Formula; Space group; System; experiment; Functional; Volume [Å3/atom]
Ag4Pt; R-3m; -; -; PBEsol; 16.2
Ag3CuF8; R-3m, #166; -; -; PET-MAD-S 1.6 (machine-learned potential); 12.6
MgMo5Se8; F-43m, #216; -; -; vdW-DF3-opt1; 21.3
Li2S; Pnma, #62; -; Li2S (Fm-3m): volume = 15.62 Å³/atom (diffraction); PET-OMat-S (machine-learned potential); 14.4
Zr5Ru4In; P4/mmm; +2.4% uniaxial strain along [100]; -; HSE06; 18.3
Co2Ir4GaAl; P4/mmm, #123; -; -; PBEsol; 13.1
Ga2Al3AsSb4; Cm, #8; -2% [010] uniaxial strain; -; PET-OMat-S (machine-learned potential); 28.5
AlGeTe3; P-31m, #162; -; -; r2SCAN+rVV10; 29.9
W; -; -1.5% [111] uniaxial strain; unstrained W (Im-3m): volume = 15.85 Å³/atom (298 K, diffraction); GFN1-xTB (tight binding); 17.0
Sb4SSe3Te2; R3m; -; -; r2SCAN+D3(BJ); 28.2
Ti2Au2AlTl; P-4m2, #115; -; -; MS1; 19.8
VSn2Pt2Te10; P-3m1, #164; -; -; rev-vdW-DF2; 27.8
Si3C2Sn; P3m1; +1.5% biaxial strain in the (0001) plane; -; MACE-MPA-0 (machine-learned potential); 16.0
Zr5Fe; C2/m, #12; -; -; EAM (force field); 20.5
ZrPo; P63/mmc, #194; +1% [1-100] uniaxial strain; unstrained ZrPo (P63/mmc): volume = 24.30 Å³/atom (diffraction); PET-MAD-S 1.6 (machine-learned potential); 26.0
NbSn2Se2S4; C2/m, #12; -0.75% biaxial strain parallel to (001); -; rVV10; 23.8